r2SCAN+rVV10 predicts that BiTeBr (P3m1, No. 156) has a conduction-band density of states effective mass of 0.26 m_0, an effective electron mass m_n* in the direction of lowest mass of 0.17 m_0, a heaviest principal electron mass of 0.79 m_0, an interband spacing to the next-higher band at the electron band edge of 0.86 eV, a hole DOS mass of 1.59 m_0 and an effective hole mass m_h* along the direction of smallest mass of 0.73 m_0. In experiments on it, the electron mass is 0.16 m_e (in the basal plane, Shubnikov-de Haas oscillations).